Task: estimate the DFT (r2SCAN) result for zirconium orthogermanate [No. 88].
Answer: band-gap shift per unit pressure 23.6 meV/GPa, calculated volume deformation potential of the band gap aV -5.31 eV, calculated volume deformation potential of the minimum direct band gap -4.74 eV and bulk modulus 225 GPa
When it is measured, the bulk modulus is 238 GPa (high-pressure angle-dispersive powder X-ray diffraction).

Task: estimate the DFT (r2SCAN) result for the holmium gold antimonide Ho3Au3Sb4 [No. 220] (remark: 4f levels left out).
Answer: band-gap shift per unit pressure -3.3 meV/GPa, calculated volume deformation potential of the band gap aV 0.29 eV, calculated volume deformation potential of the minimum direct band gap -1.25 eV and bulk modulus 89.3 GPa

Q: What does DFT (r2SCAN) give for the magnesium tantalum nitride Mg2TaN3 [No. 12]?
A: The band-gap shift per unit pressure is -6.8 meV/GPa, the calculated volume deformation potential of the band gap aV is 1.35 eV, the calculated volume deformation potential of the minimum direct band gap is 0.60 eV and the bulk modulus is 199 GPa.

Q: What does DFT (r2SCAN) give for the scandium indium aluminum oxide ScIn2AlO6 [No. 146]?
A: The band-gap shift per unit pressure is 27.0 meV/GPa, the calculated volume deformation potential of the band gap aV is -5.04 eV, the calculated volume deformation potential of the minimum direct band gap is -5.04 eV and the bulk modulus is 186 GPa.

Task: estimate the r²SCAN+rVV10 result for Sr2SnSeS3 [No. 40].
Answer: band-gap shift per unit pressure 26.8 meV/GPa, calculated volume deformation potential of the band gap aV -0.89 eV, calculated volume deformation potential of the minimum direct band gap -1.02 eV and bulk modulus 33.0 GPa

Q: What does DFT (r2SCAN) give for cubic chromium(III) nitride?
A: The band-gap shift per unit pressure is -4.8 meV/GPa, the calculated volume deformation potential of the band gap aV is 1.28 eV, the calculated volume deformation potential of the minimum direct band gap is 0.79 eV, the d ln μ/d ln V of the magnetic moment μ is 0.50 and the bulk modulus is 266 GPa.
Experimentally, it has a bulk modulus of 257 GPa (powder, 300 K, synchrotron X-ray diffraction in a large-volume press).

Q: What does r²SCAN+rVV10 give for Ba2MgAs2 [Ibam]?
A: The band-gap shift per unit pressure is -48.0 meV/GPa, the calculated volume deformation potential of the band gap aV is 1.99 eV, the calculated volume deformation potential of the minimum direct band gap is 1.99 eV and the bulk modulus is 41.4 GPa.

Task: estimate the r²SCAN+U result for the calcium copper nickel fluoride CaCuNiF6 [No. 102].
Answer: band-gap shift per unit pressure -1.0 meV/GPa, calculated volume deformation potential of the band gap aV 0.11 eV, calculated volume deformation potential of the minimum direct band gap 0.03 eV, d ln μ/d ln V of the magnetic moment μ 0.05 and bulk modulus 104 GPa

Task: estimate the r²SCAN+rVV10 result for C10H8Hg2N6S4 [No. 15].
Answer: band-gap shift per unit pressure -56.3 meV/GPa, calculated volume deformation potential of the band gap aV 0.81 eV, calculated volume deformation potential of the minimum direct band gap 0.81 eV and bulk modulus 14.4 GPa

Q: What does DFT (r2SCAN) give for MgBeS2 [P-4m2]?
A: The band-gap shift per unit pressure is -17.5 meV/GPa, the calculated volume deformation potential of the band gap aV is 1.32 eV, the calculated volume deformation potential of the minimum direct band gap is 1.32 eV and the bulk modulus is 75.2 GPa.

Q: What does DFT (r2SCAN) give for BiScO3 [C2/m]?
A: The band-gap shift per unit pressure is -33.2 meV/GPa, the calculated volume deformation potential of the band gap aV is 3.25 eV, the calculated volume deformation potential of the minimum direct band gap is 3.73 eV and the bulk modulus is 97.9 GPa.

Task: estimate the r²SCAN+U result for BiMoO4 [Pnc2].
Answer: band-gap shift per unit pressure -8.1 meV/GPa, calculated volume deformation potential of the band gap aV 0.86 eV, calculated volume deformation potential of the minimum direct band gap 0.50 eV, d ln μ/d ln V of the magnetic moment μ 0.11 and bulk modulus 106 GPa

Task: estimate the DFT (r2SCAN) result for alpha-lithium metagallate.
Answer: band-gap shift per unit pressure 51.7 meV/GPa, calculated volume deformation potential of the band gap aV -6.98 eV, calculated volume deformation potential of the minimum direct band gap -7.61 eV and bulk modulus 135 GPa

Task: estimate the DFT (r2SCAN) result for triclinic DCPA [No. 1].
Answer: band-gap shift per unit pressure 69.5 meV/GPa, calculated volume deformation potential of the band gap aV -5.52 eV, calculated volume deformation potential of the minimum direct band gap -5.52 eV and bulk modulus 79.5 GPa

Q: What does r²SCAN+U give for lithium titanium pyrophosphate [No. 4]?
A: The band-gap shift per unit pressure is -8.2 meV/GPa, the calculated volume deformation potential of the band gap aV is 0.49 eV, the calculated volume deformation potential of the minimum direct band gap is 0.43 eV, the d ln μ/d ln V of the magnetic moment μ is 0.07 and the bulk modulus is 59.7 GPa.

Q: What does DFT (r2SCAN) give for Ag3Sc(AsO4)2 [C2/m]?
A: The band-gap shift per unit pressure is -7.3 meV/GPa, the calculated volume deformation potential of the band gap aV is 0.71 eV, the calculated volume deformation potential of the minimum direct band gap is 0.12 eV and the bulk modulus is 98.2 GPa.